Calculated properties

[GGA-PBE] tetragonal ordered Mg₀.₅Zn₀.₅Se (space group P-4m2, #115) (remark: without LO-TO splitting): top optical phonon = 293 cm-1
[MACE-MPA-0 (machine-learned potential)] trigonal HfZr₃W₂N₆ (space group P-3m1, #164) (remark: without LO-TO splitting): top optical phonon = 429 cm-1
[SevenNet-0 (machine-learned potential)] hexagonal ZrTi₂ (space group P6/mmm, #191), under biaxial strain of +0.5% in the (0001) plane (remark: without LO-TO splitting): top optical phonon = 134 cm-1
[LAK] zinc-blende CdO, under biaxial strain of +1.5% in the (001) plane, other dimensions fixed (remark: doubtful: the differences between the cells may be largely numerical noise or rounding; without LO-TO splitting): top optical phonon = 307 cm-1; vs observed: unstrained CdO (rocksalt, Fm-3m): highest zone-centre phonon 262 cm⁻¹ (infrared measurements)
[LDA] In2SeS (space group R3m) (remark: without LO-TO splitting): top optical phonon = 271 cm-1
[PBE+D4] Sb₂Te₃, nanosheet, in-plane strain: -2%, biaxial (remark: without LO-TO splitting): top optical phonon = 187 cm-1
[GGA-PBEsol] SrTi2SnO6 (space group P4/mmm) (remark: without LO-TO splitting): top optical phonon = 730 cm-1
[GGA-PBEsol] cubic BaB₆ (space group Pm-3m, #221), under biaxial strain of -1.2% in the (110) plane (remark: doubtful; without LO-TO splitting): top optical phonon = 1168 cm-1
[MACE-MPA-0 (machine-learned potential)] LaBiSc2O6 (space group R32) (remark: without LO-TO splitting): top optical phonon = 647 cm-1
[PET-OMAD-S (machine-learned potential)] rock-salt LiCl (space group Fm-3m), -1% biaxial strain in the (110) plane (remark: without LO-TO splitting): top optical phonon = 223 cm-1; vs observed: LiCl (Fm-3m): highest zone-centre phonon 201 cm⁻¹ (film, far-infrared transmission)
[PET-OMat-S (machine-learned potential)] FeB-type TiSi (space group Pnma) (remark: without LO-TO splitting): top optical phonon = 440 cm-1
[SevenNet-l3i5 (machine-learned potential)] rock-salt VN (space group Fm-3m, #225) (remark: without LO-TO splitting): top optical phonon = 111 cm-1